DFT results

| formula | symmetry | system | method | remark | result | measured |
|---|---|---|---|---|---|---|
| SrAg2SiSe4 | I-42m | - | DFT-PBEsol | - | volume 24.2 Å3/atom | - |
| Al$_{3}$GaSb$_{2}$Bi$_{2}$ | Fmm2, No. 42 | -1% [010] uniaxial strain | DFT-r2SCAN | - | elastic strain energy 0.755 meV atom⁻¹; uniaxial stress (tension positive) -0.793 GPa | - |
| BaTiN2 | P4/nmm | - | TPSS | - | ΔE$_{f}$ -1.33 eV per atom | - |
| BaTiO3 | R-3 | - | r2SCAN+D3(BJ)-ATM | - | static dielectric constant 16.3 | BaTiO3 (P4mm): static permittivity = 1200 (298 K) |
| Ta$_{4}$HfNb$_{3}$C$_{4}$ | P1, No. 1 | - | SevenNet-l3i5 (machine-learned potential) | - | ΔE$_{f}$ -0.60 eV per atom | - |
| Mg$_{2}$Cd$_{2}$Se$_{2}$TeS | P1, No. 1 | - | r2SCAN+D3(BJ) | - | volume 27.7 Å3/atom | - |
| BaPd$_{2}$ | P6/mmm, No. 191 | - | DFT-PBEsol | without LO-TO splitting | maximum zone-center phonon frequency (no LO-TO splitting) 217 cm-1 | - |
| NaNbO$_{3}$ | P4mm, No. 99 | - | sX-LDA | - | calculated band-gap energy 2.95 eV | NaNbO3 (perovskite, Pbcm): band gap = 3.3 eV |
| PbCd$_{5}$Se$_{6}$ | C2/m, No. 12 | fixed PbSn$_{5}$Se$_{6}$ cell | HSE03 | doubtful: a control may not isolate what it is meant to, or may not be quite as described | calculated band-gap energy 1.15 eV | - |
| hcp Cd | P6$_{3}$/mmc, No. 194 | pressurized to 6 GPa | optB86b-vdW | doubtful: the k-mesh, or the interpolation on it, may be too coarse | volume 19.7 Å3/atom | Cd (P63/mmc) at ambient pressure: volume = 21.59 Å³/atom (diffraction) |
| Sc$_{3}$PtZn$_{3}$Si$_{2}$ | P$\bar{6}$2m, No. 189 | - | DFT-PBEsol | - | ΔE$_{f}$ -0.79 eV per atom | - |
| Fe4Al3 | I4/mmm | +1.5% uniaxial strain along [001] | PBEsol+DMFT | - | calculated band-gap energy 0.00 eV | - |
| MgZn3Se4 | P-43m | on the lattice of MgZn3S4 | HISS+SOC | - | calculated minimum direct energy gap 3.660 eV | - |
| Cu$_{2}$Al$_{3}$ | P$\bar{3}$m1, No. 164 | -1% [11$\bar{2}$0] uniaxial strain | EAM (force field) | - | volume 13.7 Å3/atom | - |
| TaVAl | Imma, No. 74 | - | BEEF-vdW | - | volume 15.6 Å3/atom | - |
| SiGe | Amm2, No. 38 | +4.5% [100]/[001] shear strain | DFT-PBEsol | - | elastic strain energy 9.125 meV atom⁻¹; shear stress 3.049 GPa | - |
| ZnPb$_{3}$Te$_{4}$ | R3m, No. 160 | - | DFT (LDA) | - | calculated band-gap energy 0.53 eV | - |
| Ta$_{3}$Mn$_{3}$Ir$_{3}$Al$_{2}$Tl | Imm2, No. 44 | - | DFT-r2SCAN | - | volume 14.6 Å3/atom | - |
| Sc3CoPt2 | P4/mmm | - | BLYP | - | volume 17.9 Å3/atom | - |
| HfPt$_{3}$ | Pm$\bar{3}$m, No. 221 | fixed VPt$_{3}$ cell | optB88-vdW | without LO-TO splitting | maximum zone-center phonon frequency (no LO-TO splitting) 198 cm-1 | - |
| Cs$_{3}$KCu$_{3}$Ag | Pmm2, No. 25 | - | PET-OMAD-S (machine-learned potential) | - | volume 36.0 Å3/atom | - |
| Pd2Cu3In3 | P-62m | - | DFT-PBEsol | - | volume 16.3 Å3/atom | - |
| Al$_{2}$Ga$_{3}$N$_{3}$O$_{3}$ | Pmm2, No. 25 | - | DFT-r2SCAN | - | crystal density 4.483 g/cc; mean nearest-neighbor separation 1.817 Å; unit-cell parameter a 3.123 Å; unit-cell edge length b 9.486 Å; c-axis lattice parameter 4.416 Å; mean interatomic distance between aluminum and its 4 nearest neighbouring atoms 1.854 Å | - |
| CdHg$_{2}$BeTe$_{4}$ | I$\bar{4}$, No. 82 | - | CAM-B3LYP | - | calculated minimum direct energy gap 3.463 eV | - |